In3GaAlAs2Sb3 (Cm, No. 8) by r2SCAN → calculated band gap 0.29 eV
wurtzite CdS, (0001) plane strained biaxially by +4.5% by HSE06 → calculated band gap 2.01 eV; vs measured: unstrained CdS (P63mc): band gap 2.42 eV
RuPdNi2Ge2 (P4mm, No. 99) by HSE03 → calculated band gap 0.00 eV
HfMn2Pt9 (P-3m1, No. 164) by LDA → calculated band gap 0.00 eV